Calculated properties

At the PBEsol level, Zr3Si3N8 [R3] (+2.4% biaxial strain in the (0001) plane) shows a length of lattice vector a of 9.402 angstrom, a c-axis length of 6.622 angstrom, a ρ of 4.619 g/cc, a ⟨d_NN⟩ of 1.816 angstrom, a shortest bond length from Si to its first coordination sphere of 1.722 angstrom and a distance from silicon to the furthest atom in its first coordination sphere of 1.853 angstrom.

At the LDA level, In2Al2N3Sb [P3m1, No. 156] (at p = 1 GPa) shows an atomic volume of 16 Å3/atom.

At the PBEsol level, MgRuP2 [R3m, No. 160] (lattice parameters set to CdRuP2 values) (remark: doubtful: the average over energy may be far from the value at the Fermi level itself, and can even change the other way) shows a density of states within about 0.2 eV of the Fermi energy of 0.864 states/eV per atom.

According to MACE-MPA-0 (machine-learned potential), TiMo2Al [Fm-3m, No. 225] has an atomic volume of 15 Å3/atom.

According to MACE-MPA-0 (machine-learned potential), InAlO3 [R32] (remark: without LO-TO splitting) has a highest-frequency Γ mode without LO–TO splitting of 655 cm-1.

At the AM05 level, wurtzite beryllium sulphide shows a theoretical direct gap E_g,dir of 5.069 eV.

At the LDA level, Hf2WTi2N5 [Imm2, No. 44] shows a theoretical bandgap energy of 0.0 eV.

At the rigid-ion Morse (force field) level, BZO [I4/mcm, No. 140] (uniaxial strain ε = -0.5% along [001]) (remark: doubtful: the result may have an error that comes from the set-up or the analysis) shows a lowest optical phonon frequency at Γ (imaginary shown as negative) of 135.3 cm-1.

According to CHGNet 0.3.0 (machine-learned potential), B2 ruthenium aluminide [Pm-3m, No. 221] ((111) biaxial strain, ε = +1%) has an atomic volume of 14 Å3/atom. As measured, unstrained RuAl (Pm-3m) has a volume of 13.39 Å³/atom (diffraction).

At the PBE level, Mg5ZnSSe5 [Pm, No. 6] shows a m_h* (harmonic average over directions) of 0.495 mₑ.

At the HSE06@PBE level, PbSnMoO6 [P312, No. 149] shows a theoretical direct gap E_g,dir of 2.022 eV.

At the PBE level, KAuZrS3 [Cmcm, No. 63] (remark: doubtful) shows an average electron effective mass of 0.75 mₑ.

According to PBE, ZrNb2V3N6 [P3m1, No. 156] (uniaxial strain ε = +1% along [0001]) has a theoretical bandgap energy of 0.0 eV.

At the PBE level, HfZrS3Se [P3m1, No. 156] shows an average electron effective mass of 0.50 mₑ.

At the PBEsol0 level, GaNbO4 [I-4m2] shows a theoretical bandgap energy of 3.9 eV.

According to PBE, CrWN2 [P-62m, No. 189] has a total magnetic moment per atom of 0.4 μB per atom.